Calculated properties

With DFT (PBEsol), we obtain for Co5Pt in Cmmm a longitudinal speed of sound in a polycrystal of 5.767 km/s, a transverse speed of sound in a polycrystal of 3.113 km/s and an elastic Debye temperature of 461.1 K.
With DFT-LDA, we obtain for SrMg3S4 in Cmmm (remark: doubtful: it includes the strain energy of another functional's geometry) an energy of formation of -1.70 eV/atom.
With r²SCAN+D4, we obtain for ZnPSeS2 in No. 12 (remark: doubtful: it includes the strain energy of another functional's geometry) an energy of formation of -0.52 eV/atom.
With SOGGA11, we obtain for Cu4As in No. 87 a bulk modulus of 134 GPa.
With M06-SX, we obtain for Li2ScMnSe4 in P2/m a net moment of 0.50 μB/atom.
Calculations on Ru2Mn2YLaP4 in No. 21 with rev-vdW-DF2 yield a density of states within about 0.2 eV of the Fermi level of 0.542 states/eV per atom.
Calculations on GaZn2Nb in No. 123 with DFT-LDA (remark: doubtful: it includes the strain energy of another functional's geometry) yield an energy of formation of -0.30 eV/atom.
With WC, we obtain for Au5Pd in No. 65 a density of states within about 0.2 eV of the Fermi level of 0.325 states/eV per atom.
Calculations on orthorhombic SnCsBr3 in No. 62 with HSE06 hybrid DFT yield an energy of formation of -1.34 eV/atom.
With MACE-MPA-0 (machine-learned potential), we obtain for MgCa2BaO in No. 123 (at the lattice parameters of BaSr2MgO) (remark: without LO-TO splitting) a top optical phonon of 187 cm-1.
With r2SCAN meta-GGA, we obtain for Ca2Si3O8 in No. 12 a volume of 10.4 Å³/atom.
Calculations on La6Zr3O2 in I4/mmm with MACE-MPA-0 (machine-learned potential) yield a volume of 29.3 Å³/atom.
In experiments on CuAl (C2/m), the volume is 14.03 Å³/atom (diffraction). Calculations on CuAl in P6/mmm with DFT (PBEsol) yield a volume of 14.8 Å³/atom.
Calculations on TiMnTe4 in P-3m1 (at 1.5 GPa) with rVV10 yield a net moment of 0.46 μB/atom.
With r2SCAN meta-GGA, we obtain for MgRh2B2 in I4/mmm a phonon-limited resistivity at 300 K of 14.3 μΩ cm.
With HSEsol, we obtain for ScPd2Zn3 in P6/mmm a density of states within about 0.2 eV of the Fermi level of 0.483 states/eV per atom.